First-principles data

## ZnSiS$_{3}$ (No. 9), +1.5% uniaxial strain along [001]
SevenNet-l3i5 (machine-learned potential) results
atomic volume: 22 Å^3/atom

## AlCu (R-3m), -3% biaxial strain in the (0001) plane
optB88-vdW results
atomic volume: 13 Å^3/atom
measured: unstrained AlCu (C2/m): volume = 14.03 Å³/atom (diffraction)

## GeSiC2 (P-6m2), at 4 GPa
revPBE+D3(BJ) results
atomic volume: 13 Å^3/atom

## PdHf$_{2}$ (No. 225)
PET-MAD-S 1.6 (machine-learned potential) results
atomic volume: 22 Å^3/atom
measured: PdHf2 (I4/mmm): volume = 19.48 Å³/atom (diffraction)

## In (No. 141)
rev-vdW-DF2 results
atomic volume: 28 Å^3/atom
measured: In (I4/mmm): volume = 26.02 Å³/atom (diffraction)

## SnGeSeTe (P4/mmm)
DFT (r2SCAN) results
atomic volume: 27 Å^3/atom

## KAg$_{3}$Se$_{2}$ (No. 12)
PET-MAD-S 1.6 (machine-learned potential) results
atomic volume: 24 Å^3/atom
measured: volume = 23.98 Å³/atom (diffraction)

## GaAl$_{2}$AsSb$_{2}$ (No. 156), -1% biaxial strain in the (11-20) plane
PET-MAD-S 1.6 (machine-learned potential) results
atomic volume: 27 Å^3/atom

## Sn$_{2}$Pb$_{5}$Si (No. 156)
DFT-LDA results
atomic volume: 36 Å^3/atom

## Ta$_{3}$CN$_{2}$ (No. 44), +2% biaxial strain in the (001) plane
MACE-MPA-0 (machine-learned potential) results
atomic volume: 12 Å^3/atom

## V2SiGe (Pmmm)
PET-OMat-S (machine-learned potential) results
atomic volume: 14 Å^3/atom

## WMoSi$_{4}$ (No. 12), +1.5% biaxial strain in the (001) plane
MACE-MPA-0 (machine-learned potential) results
atomic volume: 14 Å^3/atom